1. AgCuIn₂ intermetallic in P4mm, No. 99: rev-vdW-DF2 average volume per atom 20.0 Å³/atom
2. AuBiAsF in P3m1, No. 156: LDA (VWN) (remark: doubtful: the cell's symmetry or starting geometry may have kept it from a lower structure) DOS within ~0.2 eV of EF 0.548 states/eV per atom, mean Fermi speed 5.156 10⁵ m/s
3. scandium thallium sulfide ScTlS₂ in P6₃/mmc, No. 194, (101̄0) plane strained biaxially by +2%, remaining dimensions unchanged: r²SCAN softest optical mode frequency at q = 0 (negative if unstable) 28.85 cm^-1, ε∞ (isotropic average) 7.684, mean long-wavelength refractive index 2.772
4. CoAlNi intermetallic in P3m1, No. 156: vdW-DF-cx DOS within ~0.4 eV of EF 1.053 states/eV per atom, largest local spin magnetic moment μ_spin 0.922 Bohr magnetons
5. Ba₂STe in R3̄m, No. 166: PBEsol (remark: without LO-TO splitting) highest optical phonon frequency at Γ 169 cm^-1
6. orthorhombic SiSe₂ in Ibam, No. 72, (100) plane strained biaxially by +1.5%: LDA (remark: doubtful: it relaxed to a cell whose proportions differ from the given one's by over 8%) average volume per atom 25.9 Å³/atom [lab value: unstrained SiSe2 (Ibam): volume = 28.28 Å³/atom (diffraction)]
7. barium lead zirconium oxide Ba₂PbZrO₆ in P4/mmm, No. 123: MACE-MPA-0 (machine-learned potential) (remark: without LO-TO splitting) highest optical phonon frequency at Γ 634 cm^-1
8. yttrium indium gallium oxide YInGa₂O₆ in Cm, No. 8, uniaxial strain ∥ [100]: -2.4%: PBE electron effective mass 0.27 m0
9. Fe8Co5Pd3 in Cmm2, +1.5% biaxial strain in the (001) plane: EAM (force field) (remark: doubtful: it relaxed to a cell whose proportions differ from the given one's by over 8%) ΔE vs. the undeformed cell 5.097 meV per atom, ⟨σ∥⟩ (tension positive) 4.354 GPa
10. CdMg₂ZnS₃Se in Cm, No. 8, (001) plane strained biaxially by +1.2%: r²SCAN average volume per atom 23.4 Å³/atom
11. hcp Co in P6₃/mmc, No. 194, (0001) plane strained biaxially by +2.4%: EAM (force field) ΔE vs. the undeformed cell 13.40 meV per atom, ⟨σ∥⟩ (tension positive) 7.518 GPa
12. fcc La: WC average volume per atom 34.1 Å³/atom [lab value: volume = 37.30 Å³/atom (diffraction)]
13. NaLaTi2O6 in P4/mmm, +2% biaxial strain in the (110) plane: HSE03 calculated direct gap Eg,dir 3.200 eV
14. Pt2Al3 in P-3m1: PBEsol formation energy from the elements -1.00 eV/atom [lab value: formation enthalpy = -475 kJ/mol (quoted from the de Boer and Pretorius compilations)]
15. rocksalt GeC: TPSS DOS within ~0.2 eV of EF 0.392 states/eV per atom, mean Fermi speed 6.976 10⁵ m/s
16. Zr₅C₃Si₂ in R3̄m, No. 166, 6 GPa: LDA (remark: doubtful: the average over energy may be far from the value at the Fermi level itself, and can even change the other way) DOS within ~0.2 eV of EF 0.280 states/eV per atom